compound	space group	theory	unit-cell edge length a [Å]	unit-cell edge length c [Å]	density [g/cm^3]	average distance from each atom to its closest neighbor [Å]	mean interlayer d-spacing [Å]	experimental value
CdCl2	R-3m	r2SCAN+D3(BJ)	3.840	17.50	4.086	2.639	5.833	a = 3.846, c = 17.479 Å, density 4.047 g/cm³ (298 K, specific gravity)